{"compound": "tetragonal InMnSn", "space_group": "No. 129", "method": "PBEsol", "C33 [GPa]": 160.1, "C44 [GPa]": 37.00, "largest atomic spin magnetic moment [μB]": 3.044, "Poisson's ratio (Hill)": 0.246, "longitudinal wave velocity of the polycrystalline aggregate [km s⁻¹]": 3.797, "S-wave velocity of the polycrystalline material [km s⁻¹]": 2.203}
{"compound": "ZrGeTe", "space_group": "P4/nmm", "method": "MS0", "atomic volume [A^3/atom]": 21, "lab value": "volume 21.42 Å³/atom (diffraction)"}
{"compound": "rhombohedral PtAl4", "space_group": "No. 166", "method": "PBEsol", "atomic volume [A^3/atom]": 16}
{"compound": "rhombohedral Mg4ZnSe5", "space_group": "No. 160", "system": "under uniaxial strain of +3% in the [1-100] direction, other dimensions fixed", "method": "HSE06", "theoretical smallest direct gap [eV]": 2.794, "E_strain [meV atom⁻¹]": 5.741, "uniaxial stress (tension positive) [GPa]": 2.349}
{"compound": "BaCu4As2", "space_group": "Cmmm", "method": "MS-PBEl", "near-Fermi-level density of states (DOS, window half-width ≈ 0.2 eV) [states/eV per atom]": 0.371}
{"compound": "tetragonal LaPtAs", "space_group": "No. 109", "method": "OFR2", "enthalpy of formation [eV per atom]": -1.4}
{"compound": "tetragonal MgCd4O5", "space_group": "No. 82", "system": "-0.75% uniaxial strain parallel to [001]", "method": "HSE06", "theoretical bandgap energy [eV]": 1.6}
{"compound": "cubic TiVW2", "space_group": "No. 216", "method": "PET-OMAD-S (machine-learned potential)", "enthalpy of formation [eV per atom]": 0.0}
{"compound": "Pb2Mn2S3Te", "space_group": "Pm", "method": "LDA", "remark": "not the ground state; doubtful: it includes the strain energy of another functional's geometry", "enthalpy of formation [eV per atom]": -0.2}
{"compound": "triclinic CsRbHOCl", "space_group": "No. 1", "method": "r²SCAN", "enthalpy of formation [eV per atom]": -1.7}
{"compound": "VCoGe", "space_group": "F-43m", "method": "r²SCAN", "atomic volume [A^3/atom]": 14}
{"compound": "tetragonal FrNa2TaO4", "space_group": "No. 121", "method": "LDA", "theoretical smallest direct gap [eV]": 3.316}
{"compound": "trigonal Zr3MoIn2C2", "space_group": "No. 156", "method": "PET-MAD-S 1.6 (machine-learned potential)", "bulk modulus K [GPa]": 120}
{"compound": "C5Sb4", "space_group": "R3c", "method": "rVV10", "remark": "without LO-TO splitting", "top zone-centre optical mode [cm-1]": 1140}
{"compound": "monoclinic CdHgSe2", "space_group": "No. 8", "system": "(001)-plane biaxial strain: +0.75%", "method": "PBEsol", "lowest zone-center optical phonon frequency (negative if imaginary) [cm-1]": 22.03}
{"compound": "Ca2Cu3Si", "space_group": "R-3m", "method": "HSE06", "enthalpy of formation [eV per atom]": -0.2}